DFT results

Crystal  Symmetry  Case  Functional  Remark  Static dielectric constant  experiment
BeZn3SeTe3  Pmm2  -  DFT (r2SCAN)  -  10.2  -
Mg$_3$Zn$_4$O$_7$  R3m  -  DFT (PBEsol)  doubtful  8.1  -
Cu$_2$MgCl$_4$  P$\bar{4}$2m  -  DFT (r2SCAN)  -  5.6  -
GaScGe$_2$O$_7$  C2  -  DFT (r2SCAN)  -  18.1  -
GaAl$_2$N$_3$  I$\bar{4}$m2  -4.5% uniaxial strain along [001]  DFT (PBEsol)  -  9.0  -
wurtzite zinc(II) selenide  P6$_3$mc  +1% uniaxial strain along [11-20], other dimensions held  DFT (r2SCAN)  -  9.4  unstrained ZnSe (F-43m): static permittivity 9.12 (300 K)
MgCdGe$_2$P$_4$  I$\bar{4}$  -  DFT (PBEsol)  -  13.3  -
SiO2  Cc  +1.6% biaxial strain in the (010) plane  DFT (r2SCAN)  -  3.8  unstrained SiO2 (amorphous, fused silica): static permittivity 4 (DC)